First-principles data

| Formula | Theory | Result | lab value |
|---|---|---|---|
| half-Heusler lithium zinc nitride | hybrid DFT (HSE06) | calculated direct band gap 1.90 eV | band gap 1.98 eV (photoacoustic spectroscopy) |
| double perovskite Ba2NbO6Sc | hybrid DFT (HSE06) | calculated direct band gap 4.28 eV; density 6.09 g/cc; decomposition energy (negative if stable) -74 meV atom⁻¹ | - |